Calculated properties

hexagonal Li$_{2}$BeSi [P6$_{3}$mc] / DFT (r2SCAN) / crystallographic density D$_{x}$ 1.53 g/cm³ / E$_{hull}$ (compound itself excluded from the hull) 19 meV/atom / cohesive energy per atom 3.11 eV per atom / D(E$_{F}$) 0.10 per eV per atom
HoCuSnCl6 [R3] / DFT (PBEsol) / high-frequency relative permittivity 4.13 / lowest Γ-point optical vibrational wavenumber 42 cm-1 / highest zone-centre vibrational frequency including the LO shift 289 cm-1 / average frequency of the IR-active modes 75 cm-1
FeCoP5S [C2/m] / DFT (r2SCAN) / V/N 14.3 A^3/atom
monoclinic TlSbP$_{2}$Se$_{6}$ [P2$_{1}$] / hybrid DFT (HSE06) / calculated smallest valence-to-conduction band separation at the same k-point 2.13 eV; vs experiment: band gap 1.68 eV (powder, diffuse reflectance)
cubic LaRhSe [F$\bar{4}$3m] / r2SCAN+rVV10 / crystallographic density D$_{x}$ 7.80 g/cm³ / E$_{hull}$ (compound itself excluded from the hull) 278 meV/atom / cohesive energy per atom 5.52 eV per atom
tetragonal Rh$_{4}$GeP [P4/mmm] / DFT (r2SCAN) / E$_{form}$ -0.64 eV per atom
CsRb2LuF6 [P42/n] / DFT (r2SCAN) / V/N 21.2 A^3/atom
tetragonal GaAl$_{4}$Sb$_{5}$O$_{20}$ [I4$_{1}$md] / DFT (r2SCAN) / effective hole mass m$_{h}$* along the direction of largest mass 1.99 m_e / vertical energy spacing from the valence band edge to the next band below 0.32 eV / minimum energy separation to the next conduction band for states near the CBM 1.02 eV / minimum splitting between the top two valence bands near the VBM 0.00 eV / energy of the lowest opposite-spin conduction state above the conduction band minimum 0.00 eV / energy separation between the VBM and the opposite-spin valence band edge 0.00 eV
monoclinic Cs$_{2}$GeTeSe$_{2}$ [C2/m] / G0W0 with spin-orbit coupling / calculated band gap 2.93 eV
rhombohedral Th$_{2}$PbSb [R$\bar{3}$m] / r2SCAN+rVV10 / crystallographic density D$_{x}$ 10.02 g/cm³ / E$_{hull}$ (compound itself excluded from the hull) 7 meV/atom / cohesive energy per atom 5.43 eV per atom / D(E$_{F}$) 0.54 per eV per atom
tetragonal Hf$_{3}$Al$_{2}$ [P4$_{2}$/mnm] / DFT (r2SCAN) / V/N 19.6 A^3/atom
rhombohedral CrThGeO$_{7}$ [R3m] / DFT (r2SCAN) / crystallographic density D$_{x}$ 3.40 g/cm³ / cohesive energy per atom 5.72 eV per atom
orthorhombic HfTiCl$_{4}$ [Pmmn] / r2SCAN+D4 / crystallographic density D$_{x}$ 5.00 g/cm³ / E$_{hull}$ (compound itself excluded from the hull) 22 meV/atom
orthorhombic tellurium dioxide (TeO$_{2}$) [P2$_{1}$2$_{1}$2$_{1}$] / r2SCAN+rVV10 / shear elastic modulus 24.4 GPa / modulus of elasticity 62.3 GPa; vs experiment: TeO2 (amorphous): shear modulus 20.6 GPa (298 K, ultrasonic), Young's modulus 50.7 GPa (298 K, ultrasonic)
C11b niobium disilicide / DFT (r2SCAN) / V/N 14.7 A^3/atom; vs experiment: NbSi2 (P6222): volume 14.60 Å³/atom (diffraction)
orthorhombic thallium formate (TlHCO$_{2}$) [Cmcm] / DFT (r2SCAN) / crystallographic density D$_{x}$ 4.33 g/cm³ / cohesive energy per atom 4.40 eV per atom